First-principles data

- cubic Ag2SnCl6 (Fm-3m): PBEsol m_e* 0.45 m0
- rhombohedral NbMo (R-3m): r2SCAN D_calc 9.118 g/cc, avg. NN distance r_NN 2.731 Å, lattice constant a 3.104 Å, cell length c 12.36 Å, closest interatomic contact involving molybdenum 2.731 Å
- L11 NiCu, under 1.5 GPa pressure: MACE-MPA-0 (machine-learned potential) (remark: without LO-TO splitting) highest-frequency Γ mode without LO–TO splitting 265 cm⁻¹
- rhombohedral HgIn (R-3m): PET-OMAD-S (machine-learned potential) volume 24.5 Å³ per atom; vs expt.: volume 24.12 Å³/atom (diffraction)
- monoclinic YSc2Ga3N6 (Cm): PBEsol D_calc 5.895 g/cc, avg. NN distance r_NN 2.080 Å, lattice constant a 16.27 Å, b 3.177 Å, cell length c 5.418 Å, conventional-cell β 108.3 °
- monoclinic Ni3Cu4 (C2/m): PBEsol lattice constant a 8.252 Å, b 2.488 Å, cell length c 7.488 Å, D_calc 9.341 g/cc, avg. NN distance r_NN 2.463 Å, conventional-cell β 95.73 °
- trigonal GaAlAsSb (P3m1), +1% (0001) biaxial strain: SCAN calculated E_g 0.57 eV
- trigonal CaMg2Sb2 (P-3m1): HSE06@PBE calculated E_g 1.33 eV
- trigonal Al6P2As3Sb (P3m1): PBEsol volume 18.2 Å³ per atom
- tetragonal SrPbTi2O6 (I-42m): PET-MAD-S 1.6+D3(BJ) (machine-learned potential) volume 11.9 Å³ per atom
- Ag2CuSn (Pm), +0.8% uniaxial strain along [010]: PBEsol calculated E_g 0.00 eV
- cubic double perovskite Ba2BiTaO6: PET-MAD-S 1.6 (machine-learned potential) incompressibility 131 GPa
- rhombohedral Li2ScVRh4 (R-3m): PET-OMat-S (machine-learned potential) G_VRH 52.14 GPa, Young's modulus (Voigt–Reuss–Hill average) 139.0 GPa, C11 208.3 GPa, C12 104.2 GPa, C13 102.3 GPa, C33 213.3 GPa
- trigonal Ge2Ga2Te5 (P-3m1): rVV10 (remark: doubtful) D(E) averaged from about 0.2 eV below to about 0.2 eV above E_F 0.439 states/eV per atom
- monoclinic ordered Si0.5Ge0.5 (P2_1/m), -1.2% (001) biaxial strain: PBEsol calculated E_g 0.22 eV; vs expt.: Si0.5Ge0.5 (alloy, amorphous): optical gap 1.43 eV (film, hydrogenated a-Si,Ge:H, about 50 at.% Ge, magnetron sputtered, Tauc plot)
- rhombohedral CuScTe2 (R-3m): PBE volume 24.4 Å³ per atom
- monoclinic Hf2TiVO8 (Cm), -1% (100) biaxial strain: r2SCAN maximum first-shell V–neighbour separation r_max 2.170 Å, perpendicular strain ε_⊥ along the (100) normal 0.910 %
- AlNbO4 (Pbcn), -1.2% biaxial strain in the (001) plane: SevenNet-0 (machine-learned potential) energy difference ΔE with respect to the unstrained lattice 3.355 meV/atom, mean in-plane normal stress in the tension-positive convention -4.362 GPa
- cubic indium nitride (Pa-3): PBEsol calculated E_g 0.00 eV; vs expt.: InN (phase not stated): band gap 0.7 eV (298 K, low doping, approximate)
- monoclinic SnPSe3 (P2_1/c), -3% [100] uniaxial strain: PBE volume 26.9 Å³ per atom; vs expt.: unstrained SnPSe3 (P21/c): volume 25.25 Å³/atom (diffraction)
- rhombohedral NbBGe2 (R3m): PET-MAD-S 1.6 (machine-learned potential) volume 15.4 Å³ per atom
- rutile iridium oxide, under 2 GPa pressure: vdW-DF2 D(E) averaged from about 0.2 eV below to about 0.2 eV above E_F 0.566 states/eV per atom
- orthorhombic TaNb2C3 (Immm), -1% (001) biaxial strain: PET-OMAD-S (machine-learned potential) min. optical phonon freq. at Γ (imag. as negative) 99.68 cm⁻¹
- BaPb2Zr3O9 (Amm2), +3% uniaxial strain along [100], other dimensions held: HSE06@PBE calculated direct band gap 4.405 eV
- trigonal chromium(III) telluride (P-31c): PBEsol lattice constant a 6.762 Å, cell length c 11.95 Å, D_calc 6.831 g/cc, avg. NN distance r_NN 2.683 Å; vs expt.: a = 6.791, c = 12.069 Å (trigonal Cr2S3 type, second of three samples), density 7 g/cm³
- WSSe (Pm), -1.2% biaxial strain in the (001) plane: HSE06@PBE calculated E_g 1.33 eV; vs expt.: WSSe (P3m1): optical gap 1.84 eV (film, 1 layer, photoluminescence band centre)
- monoclinic Nb2TiVO8 (Cm), -0.8% (001) biaxial strain: HSE06 calculated E_g 0.00 eV
- orthorhombic BaFeF4 (Cmc2_1), nonmagnetic calculation: WC E − E_FM (reference started ferromagnetic) 1592 meV per Fe atom
- WPI, sheet: r2SCAN min. optical phonon freq. at Γ (imag. as negative) 80.06 cm⁻¹
- tetragonal Ti2MnRh (P4/mmm): PBEsol volume 13.5 Å³ per atom
- γ-germanium nitride (Fd-3m): PET-OMAD-S (machine-learned potential) G_VRH 157.1 GPa, Young's modulus (Voigt–Reuss–Hill average) 380.3 GPa, C11 358.6 GPa, C12 149.0 GPa, C44 206.0 GPa; vs expt.: shear modulus 141 GPa (γ, spinel, nanoindentation)
- VPO3, sheet: HSE06 (remark: doubtful) CBM depth below vacuum 4.95 eV